yttrium silver tin telluride (YAgSnTe3) (P21/m) / PET-OMAD-S (machine-learned potential) (remark: without LO-TO splitting) / ω_max(Γ) 163 cm-1
TiRu2Al intermetallic (P4/mmm) / r2SCAN+rVV10 / electronic DOS in a window of about ±0.2 eV centered on the Fermi energy 0.610 states/eV per atom / average band velocity magnitude at EF 3.959 10⁵ m/s
RuPtNi2Al4 intermetallic (P4/mmm), copper-on-platinum substitution, 1 out of 4 / PBEsol / electronic DOS in a window of about ±0.4 eV centered on the Fermi energy 0.396 states/eV per atom
tungsten chromium aluminum carbide (WCr3Al2C2) (P3m1), (11-20)-oriented surface, film thickness 4.3 Å / r2SCAN (remark: doubtful) / work function 4.07 eV
W3Co2Rh (P-1) / r2SCAN / calculated Eg 0.00 eV
lanthanum titanium oxide (LaTi3O7) (P21/m), nitrogen-on-oxygen substitution (site 5 of 7), 1 out of 28 / r2SCAN+D3(BJ) (remark: doubtful: a missing or small moment may come from starting with too little spin, or none) / electronic DOS in a window of about ±0.4 eV centered on the Fermi energy 0.204 states/eV per atom
In4GaP4Sb (Imm2) / HSE06 (remark: doubtful: it includes the strain energy of another functional's geometry) / formation energy per atom -0.29 eV atom⁻¹
calcium rhodium silver nitride (Ca2RhAgN) (P4/mmm) / BEEF-vdW / calculated Eg 0.00 eV
Pd3AgHg3 intermetallic (C2/m) / WC (remark: doubtful: it includes the strain energy of another functional's geometry) / formation energy referenced to the Immm phases of Pd3Ag4 and Pd3Hg4 -78.70 meV atom⁻¹
Li2In4Bi2Se3S (C2) / PBEsol / Hill-averaged shear modulus GH 13.27 GPa / polycrystalline Young's modulus (Hill) 35.09 GPa / highest Gamma-point phonon wavenumber of the calculated cell 366.1 cm-1 / formation energy referenced to the I-4m2 phases of LiIn2BiSe2 and LiIn2BiS2 -0.019 meV atom⁻¹ / VRH Poisson's ratio 0.323 / polycrystalline longitudinal sound velocity 3.009 km/s
hafnium zirconium titanium nitride (HfZr2TiN4) (P3m1), (11-20)-oriented surface, film thickness 4.6 Å / r2SCAN / specific surface energy 2.57 J/m²
lanthanum silver oxide (La2Ag2O5) (C2/m), zinc-on-silver substitution, 1 out of 8 / PBEsol / ΔE_sub -2.13 eV
A15 Nb3Si (Pm-3n), Cd substituting for Nb, 1 in 24 / r2SCAN / electronic DOS in a window of about ±0.4 eV centered on the Fermi energy 0.810 states/eV per atom
LaCoZn intermetallic (P-62m), (10-10)-oriented surface, film thickness 12.1 Å / PBEsol / calculated Eg 0.00 eV
Mn2Ir intermetallic, (010) surface slab, around 7 angstroms thick, outermost iridium swapped out for ruthenium / r2SCAN / electronic DOS in a window of about ±0.2 eV centered on the Fermi energy 0.894 states/eV per atom / spin polarisation in the vicinity of the Fermi level 16.27 % / largest local magnetic moment (spin contribution) 4.142 μB
LaAg2Zn intermetallic (R-3m), (11-20)-oriented surface, film thickness 4.6 Å / HSE06 / work function 3.55 eV
Fe2IrAl3 intermetallic (P4/mmm), (110)-oriented surface, film thickness 6.2 Å / PBEsol+DMFT / largest local d moment surviving at long times in the paramagnet 1.496 μB / max. d-shell μ_inst 2.128 μB / quasiparticle mass enhancement 2.676
HfZrMoSi2 (Cmmm) / PET-MAD-S 1.6 (machine-learned potential) / average volume per atom 16.8 Å3/atom
Cu6InSn intermetallic (P-6m2), (11-20)-oriented surface, film thickness 10.9 Å / HISS / calculated Eg 0.00 eV
NiCl2 (nickelous chloride) (P63mc), nanosheet, 3 ML / r2SCAN+rVV10 / average nearest-neighbour interatomic distance 2.389 angstrom / thickness d from the bottommost to the topmost atom 14.11 angstrom / mean layer spacing 5.733 angstrom
Rh3Sn intermetallic (Pm-3m) / PBEsol+DMFT / largest local d moment surviving at long times in the paramagnet 0.090 μB / max. d-shell μ_inst 1.231 μB
Sc2Se3 (scandium sesquiselenide) (C2/c) / PBEsol / calculated widest gap in the density of states around EF 0.362 eV / calculated gap between the highest occupied and lowest unoccupied levels 0.362 eV; vs observed: Sc2Se3 (Fddd): band gap 2.13 eV
Ti6Ga2P (P-62m), In substituting for Ga, 1 in 6 / PBEsol / electronic DOS in a window of about ±0.4 eV centered on the Fermi energy 0.987 states/eV per atom
V2Pt9Ag intermetallic (P4/mmm), gold-on-platinum substitution (site 1 of 4), 1 out of 18 / v2-sregTM (remark: doubtful) / total spin magnetic moment of the cell 2.879 μB
A15 Ti3Au, tantalum-on-gold substitution, 1 out of 8 / PBEsol / electronic DOS in a window of about ±0.4 eV centered on the Fermi energy 1.204 states/eV per atom
Al5As3Sb2 (Cm) / HSE06 / calculated widest gap in the density of states around EF 1.665 eV / calculated gap between the highest occupied and lowest unoccupied levels 1.665 eV
Li2TlAsS4 (I-42m) / HSE06 / calculated Eg 2.38 eV
Al3PSb2 (Pm), neutral oxygen in an interstitial position, 48-atom host supercell / HSE06 / calculated widest gap in the density of states around EF 1.491 eV / calculated gap between the highest occupied and lowest unoccupied levels 1.491 eV
CaFeOSe (P21) / HISS / calculated widest gap in the density of states around EF 3.837 eV / calculated gap between the highest occupied and lowest unoccupied levels 3.837 eV / largest local magnetic moment (spin contribution) 3.360 μB; vs observed: CaFeOSe (Cmc21): ordered moment 3.52 μB (for Fe, 5 K, powder neutron diffraction); CaFeOSe (Pnma): optical gap 1.83 eV (taking the gap as indirect, at room temperature, by optical absorption, on a single crystal)
SnSi3C (Imm2) / r2SCAN-L / calculated Eg 0.00 eV
CaMg4Rh (Pmma), neutral Mg-on-Ca antisite, 24-atom cell, from the pure elements / OFR2 (remark: doubtful: it includes the strain energy of another functional's geometry) / formation energy 0.83 eV
HgZnSTe (P2) / rVV10 / Hill-averaged shear modulus GH 13.28 GPa / polycrystalline Young's modulus (Hill) 35.06 GPa / VRH Poisson's ratio 0.320